DFT results

compound & space group & experiment & theory & remark & result \\
\hline
orthorhombic Ca₃Mn₂O₇ & Cmc2₁ & - & r2SCAN+U & - & largest atomic moment 2.52 μB; magnetisation 0.00 T; lead of parallel spins over the best other order -25 meV per magnetic atom \\
Ni3O4 & Cmmm & - & r2SCAN+U+rVV10 & - & largest atomic moment 1.66 μB; magnetisation 0.00 T; lead of parallel spins over the best other order -109 meV per magnetic atom \\
cubic Mn₃N₄ & Fd3̄m & - & r²SCAN & - & largest atomic moment 2.83 μB; magnetisation 1.53 T; size of the spin polarisation at Fermi level 99 %; lead of parallel spins over the best other order 17.2 meV per magnetic atom \\
MnNbO4 & P-1 & - & r²SCAN & - & largest atomic moment 3.23 μB; magnetisation 0.00 T; lead of parallel spins over the best other order -26 meV per magnetic atom \\
ThMnSi & P4/nmm & - & r²SCAN & - & largest atomic moment 3.50 μB; magnetisation 0.00 T; size of the spin polarisation at Fermi level 0.0 %; lead of parallel spins over the best other order -145 meV per magnetic atom \\
cubic LiCo₃C & Pm3̄m & - & r²SCAN & - & largest atomic moment 1.55 μB; magnetisation 1.00 T; size of the spin polarisation at Fermi level 32 %; lead of parallel spins over the best other order 7 meV per magnetic atom \\
monoclinic CuSO₄·H₂O & C2/c & - & r2SCAN+rVV10 & the magnetic order is undecided & largest atomic moment 0.72 μB; magnetisation 0.00 T; lead of parallel spins over the best other order 0.0 meV per magnetic atom \\
monoclinic CsCoO₂ & C2/c & CsCoO2 (Cmce): ordered moment = 2.628 μB (for Co, 300 K, neutron powder diffraction) & r2SCAN+U & - & largest atomic moment 2.71 μB; magnetisation 0.00 T; lead of parallel spins over the best other order -300 meV per magnetic atom \\
orthorhombic Mn₅NiRhPd & Immm & - & r²SCAN & - & largest atomic moment 3.90 μB; magnetisation 1.42 T; size of the spin polarisation at Fermi level 12 %; lead of parallel spins over the best other order -70 meV per magnetic atom \\
rhombohedral FeCo₃NiAl₃ & R3̄m & - & GGA-PBE & - & largest atomic moment 2.66 μB; magnetisation 0.67 T; size of the spin polarisation at Fermi level 27 %; lead of parallel spins over the best other order 39 meV per magnetic atom \\
orthorhombic K₂AgCrTe₂ & Pccm & - & r²SCAN & - & largest atomic moment 4.09 μB; magnetisation 0.00 T; lead of parallel spins over the best other order -149 meV per magnetic atom \\
CoB & P6/mmm & - & r²SCAN & - & largest atomic moment 1.77 μB; magnetisation 0.98 T; size of the spin polarisation at Fermi level 46 %; lead of parallel spins over the best other order 39 meV per magnetic atom \\
orthorhombic Ba₂NiO₄ & Pmn2₁ & - & r2SCAN+U & - & largest atomic moment 1.93 μB; magnetisation 0.00 T; lead of parallel spins over the best other order -21 meV per magnetic atom \\
monoclinic TlTiF₄ & C2/c & - & r2SCAN+rVV10 & the magnetic order is undecided & largest atomic moment 0.70 μB; magnetisation 0.13 T; lead of parallel spins over the best other order 0.0 meV per magnetic atom \\
orthorhombic lithium cuprate (Li₂CuO₂) & Immm & ordered moment = 0.92 μB (for Cu, very low temperature) & r²SCAN & - & largest atomic moment 0.63 μB \\
hexagonal LiCoAs & P6̄2m & - & r²SCAN & - & largest atomic moment 1.00 μB; magnetisation 0.00 T; size of the spin polarisation at Fermi level 0.0 %; lead of parallel spins over the best other order -14.1 meV per magnetic atom \\